First-principles data

Q: What does DD-r2SCANH give for HfO<sub>6</sub>Sc<sub>2</sub>Zn in No. 146?
A: The computed direct gap E<sub>g</sub>,dir is 7.082 eV.

Q: What does HSE06 give for kesterite Cu2ZnGeS4 in I-4 (+1.5% biaxial strain in the (110) plane)?
A: The computed direct gap E<sub>g</sub>,dir is 1.933 eV, the energy relative to the unstrained structure is 3.807 meV/atom and the mean in-plane normal stress in the tension-positive convention is 2.119 GPa.
As measured, unstrained Cu2ZnGeS4 (I-4) has a band gap of 2.25 eV (single crystal, spectroscopic ellipsometry at room temperature).

Task: estimate the PBEsol result for MgN<sub>4</sub>Sc<sub>2</sub>Sn in No. 121.
Answer: computed direct gap E<sub>g</sub>,dir 2.497 eV

Q: What does PBEsol give for GaIn3N4 in Pmn21 (remark: doubtful: the gap is so narrow that the bands may be crossed or inverted)?
A: The computed direct gap E<sub>g</sub>,dir is 0.112 eV.

Task: estimate the HISS result for CuGaS2 in I-42d (on the lattice of CuInS2).
Answer: computed direct gap E<sub>g</sub>,dir 2.118 eV
Experimentally, unstrained CuGaS2 (chalcopyrite, I-42d) has a band gap of 2.43 eV (direct).

Q: What does PBEsol give for Ca<sub>3</sub>O<sub>5</sub>Si in No. 215 (on the lattice of Ca3GeO5)?
A: The computed direct gap E<sub>g</sub>,dir is 3.229 eV.

Task: estimate the r2SCAN result for AlLi<sub>2</sub>Se<sub>4</sub>Tl in No. 82 (-1% biaxial strain in the (001) plane).
Answer: computed direct gap E<sub>g</sub>,dir 1.880 eV

Q: What does PBEsol give for zinc-blende AlP in F-43m?
A: The computed direct gap E<sub>g</sub>,dir is 3.149 eV.
Experiment gives it a smallest direct gap of 3.62 eV.

Q: What does HSE06 give for B2AsN in P-4m2 (+1.5% biaxial strain in the (001) plane, other dimensions held)?
A: The computed direct gap E<sub>g</sub>,dir is 0.712 eV, the energy relative to the unstrained structure is 6.682 meV/atom and the mean in-plane normal stress in the tension-positive convention is 7.306 GPa.

Task: estimate the HSE06 result for B1 BaO (at 8 GPa).
Answer: computed direct gap E<sub>g</sub>,dir 3.017 eV
When BaO (NaCl type, Fm-3m) at ambient pressure is measured, the smallest direct gap is 3.98 eV (single crystal, 2 K, direct gap at X point).

Task: estimate the HSE06+D3 result for C3IN in P21/m (on the lattice of C3BrN).
Answer: computed direct gap E<sub>g</sub>,dir 4.120 eV

Task: estimate the B3LYP result for CdZn3Se4 in P-4m2.
Answer: computed direct gap E<sub>g</sub>,dir 2.281 eV
Measurements on CdZn3Se4 (alloy, F-43m) find a band gap of 2.46 eV (film, 15 K, photoluminescence).

Task: estimate the rVV10 result for hexagonal close-packed Ar (at 4 GPa).
Answer: computed direct gap E<sub>g</sub>,dir 8.919 eV
When Ar (Fm-3m) at ambient pressure is measured, the band gap is 14.2 eV (exciton series limit in absorption and reflection).

Q: What does PBEsol give for Ga<sub>3</sub>In<sub>2</sub>N<sub>5</sub> in No. 119?
A: The computed direct gap E<sub>g</sub>,dir is 0.461 eV.
In experiments on Ga3In2N5 (alloy, P63mc), the band gap is 2.05 eV (film, optical transmission).

Q: What does B1WC give for Al<sub>2</sub>BaO<sub>6</sub>Zr in No. 164?
A: The computed direct gap E<sub>g</sub>,dir is 3.904 eV.

Q: What does sX-LDA give for B2 AuCs?
A: The computed direct gap E<sub>g</sub>,dir is 1.270 eV.

Task: estimate the HSE06 result for MgPbSn2Te4 in P2/m (remark: doubtful: the gap is so narrow that the bands may be crossed or inverted).
Answer: computed direct gap E<sub>g</sub>,dir 0.541 eV

Task: estimate the HSE06+D3(BJ) result for alpha-Bi<sub>2</sub>O<sub>5</sub>Se (+4.5% biaxial strain in the (001) plane, other dimensions held).
Answer: computed direct gap E<sub>g</sub>,dir 4.356 eV

Q: What does r2SCAN50 give for Ga<sub>2</sub>Te<sub>4</sub>Zn in No. 111?
A: The computed direct gap E<sub>g</sub>,dir is 3.617 eV.
In the lab, Ga2Te4Zn (defect chalcopyrite, I-4) shows a band gap of 1.35 eV (298 K, structure uncertain).

Task: estimate the rVV10 result for Hf2ZrS2Se4 in C2/m (-3% biaxial strain in the (001) plane).
Answer: computed direct gap E<sub>g</sub>,dir 0.479 eV

Task: estimate the HSE06 result for O<sub>2</sub>SrTeZr in No. 99.
Answer: computed direct gap E<sub>g</sub>,dir 2.558 eV

Task: estimate the DD-PBE0 result for Mg<sub>4</sub>O<sub>5</sub>Zn in No. 71 (-2% biaxial strain in the (010) plane).
Answer: computed direct gap E<sub>g</sub>,dir 6.781 eV

Task: estimate the PBEsol+U result for Al<sub>3</sub>O<sub>8</sub>ScZn<sub>2</sub> in No. 166 (on the lattice of Zn2ScGa3O8).
Answer: computed direct gap E<sub>g</sub>,dir 3.675 eV

Q: What does PBEsol give for gittinsite (CaO<sub>7</sub>Si<sub>2</sub>Zr)?
A: The computed direct gap E<sub>g</sub>,dir is 4.846 eV.

Q: What does MVS give for Lu<sub>2</sub>Se<sub>3</sub> in No. 167?
A: The computed direct gap E<sub>g</sub>,dir is 3.041 eV.

Task: estimate the evGW0@r2SCAN result for HfS<sub>6</sub>Se<sub>2</sub>Sn<sub>3</sub> in No. 166.
Answer: computed direct gap E<sub>g</sub>,dir 1.632 eV

Q: What does optB86b-vdW give for InO<sub>4</sub>Ta in No. 12?
A: The computed direct gap E<sub>g</sub>,dir is 4.034 eV.

Task: estimate the LC-ωPBE result for AlBP<sub>2</sub> in No. 156 (at 5 GPa).
Answer: computed direct gap E<sub>g</sub>,dir 7.304 eV

Q: What does HSE06 give for AsGaHK in No. 156?
A: The computed direct gap E<sub>g</sub>,dir is 1.935 eV.

Q: What does HSE06 give for Cd<sub>3</sub>MgSe<sub>2</sub>Te<sub>2</sub> in No. 35?
A: The computed direct gap E<sub>g</sub>,dir is 1.738 eV.

Q: What does WC give for chalcopyrite MgSiP2 in I-42d (-0.75% uniaxial strain along [001])?
A: The computed direct gap E<sub>g</sub>,dir is 1.139 eV.
Experimentally, unstrained MgSiP2 (chalcopyrite, I-42d) has a band gap of 2.34 eV (UV-vis-NIR transmittance).

Task: estimate the r2SCAN+D3(BJ) result for CdLi<sub>4</sub>N<sub>2</sub> in No. 166.
Answer: computed direct gap E<sub>g</sub>,dir 1.835 eV